cubic Zn$_3$Al (Pm$\bar{3}$m, no. 221) by DFT (r2SCAN) → density of states within about 0.4 eV of the Fermi energy 0.270 states/eV per atom
NbTi5C6 (P-3m1), -1.5% uniaxial strain along [0001] by DFT (PBEsol) → frequency of the lowest Γ-point optical mode (negative values denote imaginary frequencies) 114.1 1/cm
trigonal HfTiS$_2$Se$_2$ (P3m1, no. 156) by PBEsol+DMFT → maximum long-time d-shell magnetic moment in the paramagnetic phase 0.000 μ_B, largest instantaneous d-shell magnetic moment 1.439 μ_B
trigonal Al$_6$N$_3$PAs$_2$ (P31m, no. 157) by SG4 → ΔE$_f$ -0.50 eV atom⁻¹
monoclinic YSc$_3$O$_8$ (Cm, no. 8) by DFT-LDA (remark: doubtful) → hole effective mass m$_h$* harmonically averaged over directions 2.631 m_0
ScFe2In (Fm-3m) by RPA@PBEsol (remark: doubtful: it includes the strain energy of another functional's geometry) → ΔE$_f$ 0.05 eV atom⁻¹
trigonal LaSnSbO6 (P312) by DD-RSH-CAM → computed band gap 6.67 eV
tetragonal strontium orthogermanate (Sr$_2$GeO$_4$) (I4/mmm, no. 139) by MACE-MPA-0 (machine-learned potential) → ΔE$_f$ -2.58 eV atom⁻¹
orthorhombic CaAu (Cmcm, no. 63) by SevenNet-l3i5 (machine-learned potential) (remark: without LO-TO splitting) → maximum zone-center phonon frequency (no LO-TO splitting) 174 1/cm
tetragonal LiFeI$_4$ (I$\bar{4}$, no. 82) by DFT (r2SCAN) (remark: not the ground state) → cell volume per atom 40.4 Å3/atom
cubic Pb$_6$SiO$_8$ (F$\bar{4}$3m, no. 216) by DFT (PBEsol) → hole effective mass m$_h$* harmonically averaged over directions 2.102 m_0, isotropic shear modulus μ (Hill approximation) 21.54 GPa, E$_{Hill}$ 53.93 GPa, C$_{11}$ 56.17 GPa, C$_{12}$ 26.28 GPa
kesterite CZTSe, [110]–[001] shear strain: +1.5% by hybrid DFT (HSE06) → computed band gap 0.89 eV [measured: unstrained Cu2ZnSnSe4 (tetragonal (kesterite or stannite), I-4): band gap 0.95 eV (300 K, spectroscopic ellipsometry)]